Simulation summary

Q: What does DFT-PBEsol give for a Fe2Ni(10-11) slab in P-3m1, trigonal (5.9 Å slab)?
A: The WF is 4.99 eV.

Q: What does DFT-PBEsol give for a (110) film of Zr2PdZn (about 10 Å thick)?
A: The WF is 4.30 eV.

Q: What does DFT-PBEsol give for a rock-salt SrTe(110) slab (14.0 Å slab)?
A: The surface formation energy is 0.64 J/m2.

Task: estimate the PBE+D3(BJ) result for a sheet of Sc2Te3 in R-3m (2 layers).
Answer: ionization potential (IP) 5.14 eV

Task: estimate the GFN1-xTB (tight binding) result for TiSeS in P-3m1, trigonal (remark: doubtful: it relaxed to a cell whose proportions differ from the given one's by over 8%).
Answer: density of states N(E) averaged over approximately EF ± 0.4 eV 0.769 states/eV per atom

Task: estimate the DFT-PBEsol result for a FePtNi(11-20) slab in P3m1, trigonal (4.0 Å slab).
Answer: WF 4.83 eV

Q: What does rev-vdW-DF2 give for a W3Mo2(001) slab in C2/m, monoclinic (10.0 Å slab)?
A: The WF is 4.12 eV.

When GaP (P63mc) is measured, the band gap is 2.19 eV (nanostructure, film, 10 K, photoluminescence excitation).
Q: What does DFT-PBE give for hexagonal GaP?
A: The theoretical E_gap is 1.29 eV.

Q: What does GFN1-xTB (tight binding) give for NbMoS4 in P-6m2 (under +3% of biaxial strain in the (0001) plane) (remark: doubtful: it relaxed to a cell whose proportions differ from the given one's by over 8%)?
A: The density of states N(E) averaged over approximately EF ± 0.4 eV is 0.479 states/eV per atom.

Q: What does DFT (LDA) give for a (110) slab of AgCuAl2 (around 8 angstroms thick, outermost silver swapped out for palladium)?
A: The WF is 4.73 eV.

Task: estimate the BLYP result for a SiGe(010) slab in Cm, monoclinic (film thickness: 7.9 Å, termination: H).
Answer: ionization potential (IP) 4.47 eV

Task: estimate the DFT (LDA) result for Tl4In4ICl3Br4 in I4mm, tetragonal.
Answer: formation energy from the elements -0.93 eV/atom

Task: estimate the DFT (LDA) result for a neutral Si interstitial in CdZnSi2O6 in R3 (40-atom cell, from the pure elements) (remark: doubtful: it includes the strain energy of another functional's geometry).
Answer: ΔEf 5.49 eV

Task: estimate the DFT-PBEsol result for a 2D sheet of MoTe4Br.
Answer: ionization potential (IP) 5.07 eV

Task: estimate the DFT-PBE result for the (100) surface of SrCu2Sb2 in P4/nmm (11.5 Å film).
Answer: surface formation energy 0.55 J/m2

Task: estimate the DFT-PBEsol result for an In3Ga2As3Sb2(11-20) slab in R3m, rhombohedral (8.6 Å slab).
Answer: CBM depth below vacuum 3.96 eV